Computed values

crystal & space group & case & theory & remark & result & experiment \\
\hline
Hf$_2$Zr$_3$S$_{10}$ & R-3m, No. 166 & - & PBE & - & density 5.188 g/cm³; mean distance to the nearest neighbour 2.696 Å; lattice constant a 4.413 Å; lattice constant c 54.16 Å; mean distance from the S site to its 4 nearest neighbours 2.704 Å & - \\
RbCuVF$_5$ & Imma, No. 74 & - & r2SCAN & - & calculated gap between filled and empty bands at the mesh's k-points, which can be wider than the band gap (0 if under 0.1 eV) 0.13 eV & - \\
In$_5$P$_4$As & Imm2, No. 44 & +1.5% [010] uniaxial strain & GFN1-xTB (tight binding) & - & energy relative to the unstrained cell 1.232 meV/atom; uniaxial stress, positive in tension 0.982 GPa & - \\
YAl3B2N6 & P3m1 & - & PBE & - & electron effective mass 1.57 electron masses & - \\
BaAu$_4$Bi$_2$ & R-3m, No. 166 & - & PBE & - & lattice constant a 4.931 Å; lattice constant c 28.01 Å; density 11.35 g/cm³; mean distance to the nearest neighbour 2.975 Å; shortest distance from Bi to its first shell of neighbours 2.867 Å; longest distance from Bi to its first shell of neighbours 3.034 Å & - \\
trigonal Se & - & -3.6% biaxial strain in (0001), no Poisson relaxation & LDA & - & energy relative to the unstrained cell 18.07 meV/atom; mean in-plane stress, positive in tension -3.425 GPa & - \\
ZrPtS$_3$Se & - & 2D slab & LDA & doubtful & electron affinity 5.4 eV & - \\
Sn$_6$C$_5$ & C2/m, No. 12 & - & LDA & doubtful: it includes the strain energy of another functional's geometry & formation energy 1.2 eV per atom & - \\
CoCl$_2$ & - & 2D slab, uniaxial strain ε$_{xx}$ = +0.75%, x ∥ shortest lattice vector & PBEsol & - & work function 6.0 eV & - \\
Ga$_2$TeSe & P6$_3$mc, No. 186 & +1.5% isotropic strain within the (0001) plane & LDA & - & calculated band gap 0.2 eV & GaTe0.5Se0.5 (alloy, monoclinic, C2/m): band gap 1.8 eV (nanostructure, photoluminescence) \\
In$_3$GaTe$_2$Se$_2$ & - & 2D slab, uniaxial strain of +2% in the sheet plane, transverse to the shortest primitive vector & PBEsol & - & lattice constant a 4.051 Å; lattice constant b 7.172 Å; mean distance to the nearest neighbour 2.640 Å; height between the outermost atoms 5.582 Å; shortest distance from Te to its first shell of neighbours 2.685 Å; longest distance from Te to its first shell of neighbours 2.832 Å & - \\
Mg$_2$Hg$_4$S$_3$Te$_3$ & P3m1, No. 156 & - & PET-OMat-S (machine-learned potential) & without LO-TO splitting & highest zone-center phonon 263 cm⁻¹ & - \\
wurtzite MgTe & P6$_3$mc, No. 186 & 3 GPa & PBE+D3(BJ) & - & volume 31 Å³ per atom & MgTe (P63mc) at ambient pressure: volume 33.00 Å³/atom (diffraction) \\
wurtzite MgSe & P6$_3$mc, No. 186 & - & PBEsol & - & volume 26 Å³ per atom & - \\
VCrCl$_6$ & - & 2D slab & PBE & - & largest spin moment on one atom 2.656 μB & - \\
SnGe$_3$ & P3m1, No. 156 & -0.5% [0001] uniaxial strain & LDA & - & lattice constant a 4.102 Å; lattice constant c 13.64 Å; density 5.622 g/cm³; mean distance to the nearest neighbour 2.496 Å; shortest distance from Ge to its first shell of neighbours 2.434 Å; longest distance from Ge to its first shell of neighbours 2.614 Å & - \\
beta-Sn3N4 & P63/m & -2% biaxial strain in the (0001) plane & PBE & - & volume 17 Å³ per atom & - \\
PbSnF$_2$Cl$_2$ & P4mm, No. 99 & - & r2SCAN & - & electron effective mass 0.45 electron masses & - \\
Ta$_2$Mo$_2$Ge$_3$Si$_5$ & Amm2, No. 38 & - & MACE-MPA-0 (machine-learned potential) & - & shear modulus (Hill average) 137.2 GPa; Young's modulus (Hill average) 333.3 GPa; Poisson's ratio (Hill average) 0.215; longitudinal speed of sound in a polycrystal 6.603 km/s; transverse speed of sound in a polycrystal 3.980 km/s; elastic Debye temperature 536.4 K & - \\
In$_2$Al$_2$S$_5$O & C2, No. 5 & +2% [100] uniaxial strain & PBEsol & - & longest distance from Al to its first shell of neighbours 2.037 Å; mean transverse strain -0.650 % & - \\
SmCo₂Ge₂ & I4/mmm, No. 139 & - & MACE-MPA-0 (machine-learned potential) & - & volume 16 Å³ per atom & - \\
MgPtTiO4 & Imma & -1% uniaxial strain along [001] & MACE-MPA-0 (machine-learned potential) & - & volume 12 Å³ per atom & - \\
W4Mo3 & C2/m & -0.75% uniaxial strain along [001] & PBE & - & density of states within about 0.2 eV of the Fermi level 0.530 states/eV per atom & - \\
PbZn$_2$PSb & P4mm, No. 99 & 3 GPa & PW91 & - & density of states within about 0.2 eV of the Fermi level 0.414 states/eV per atom & - \\
half-Heusler TiPtGe & F-43m, No. 216 & -0.8% isotropic strain within the (001) plane & WC & - & hole mass (harmonic mean over directions) 0.646 m_e & - \\
ZrHf$_2$NbN$_4$ & Cmmm, No. 65 & -1.2% [010] uniaxial strain & PBEsol & - & volume 11 Å³ per atom & - \\
PbSiGe2 & P-4m2 & on the lattice of SnSiGe2 & PBEsol & doubtful & density of states within about 0.2 eV of the Fermi level 0.072 states/eV per atom & - \\
In$_3$Al$_3$As$_3$Bi$_2$Sb & Cm, No. 8 & - & MACE-MPA-0 (machine-learned potential) & - & formation energy -0.1 eV per atom & - \\
NiWMo2 & Cmm2 & - & PBEsol & - & lattice constant a 3.219 Å; lattice constant b 4.223 Å; lattice constant c 8.378 Å; density 12.67 g/cm³; mean distance to the nearest neighbour 2.560 Å; shortest distance from Ni to its first shell of neighbours 2.526 Å & - \\
PbZrN$_2$ & P3m1, No. 156 & 1.5 GPa & PBE+D3(BJ) & - & calculated band gap 0.7 eV & - \\
Sn$_2$CrWTe$_6$ & - & 2D slab, lattice fixed to that of Ge$_2$CrWTe$_6$ & PBE & - & magnetic moment 0.3 μB per atom & - \\
In4P3As & P3m1 & - & SevenNet-l3i5 (machine-learned potential) & - & shear modulus (Hill average) 30.01 GPa; Young's modulus (Hill average) 76.19 GPa; elastic constant C11 98.01 GPa; elastic constant C12 35.96 GPa; elastic constant C13 31.73 GPa; elastic constant C33 100.5 GPa & - \\